DFT results

LiAu3 in Pm-3m by PET-OMAD-S (machine-learned potential) -> shear modulus (Hill average) 41.65 GPa, Young's modulus (Hill average) 112.0 GPa, elastic constant C11 161.9 GPa, elastic constant C12 98.64 GPa, elastic constant C44 50.07 GPa, Poisson's ratio (Hill average) 0.344
zinc-blende tin carbide by PET-OMAD-S (machine-learned potential) -> shear modulus (Hill average) 80.35 GPa, Young's modulus (Hill average) 199.4 GPa, elastic constant C11 199.5 GPa, elastic constant C12 92.60 GPa, elastic constant C44 105.6 GPa, highest zone-centre vibration of the computed cell 627.0 cm⁻¹
ZnBeSeTe in P3m1 by PET-MAD-S 1.6 (machine-learned potential) -> shear modulus (Hill average) 34.42 GPa, Young's modulus (Hill average) 86.06 GPa, elastic constant C11 104.5 GPa, elastic constant C12 37.32 GPa, elastic constant C13 25.37 GPa, elastic constant C33 132.1 GPa
hexagonal tantalum diboride by PET-OMAD-S (machine-learned potential) -> shear modulus (Hill average) 181.9 GPa, Young's modulus (Hill average) 445.1 GPa, elastic constant C11 521.3 GPa, elastic constant C12 123.1 GPa, elastic constant C13 190.3 GPa, elastic constant C33 372.8 GPa; vs experimental value: shear modulus 228 GPa (powder), Young's modulus 550 GPa